YInV$_{2}$O$_{8}$ (space group No. 82); TASK; orientationally averaged effective hole mass (harmonic average) 2.541 m₀
NaLa2RuO6 (space group C2/m); r2SCAN (remark: not the ground state); orientationally averaged effective hole mass (harmonic average) 2.253 m₀; largest local magnetic moment (spin contribution) 1.784 μB [experiment: NaLa2RuO6 (monoclinic double perovskite, P21/c): ordered moment = 1.87 μB (for Ru, 4 K, neutron powder diffraction)]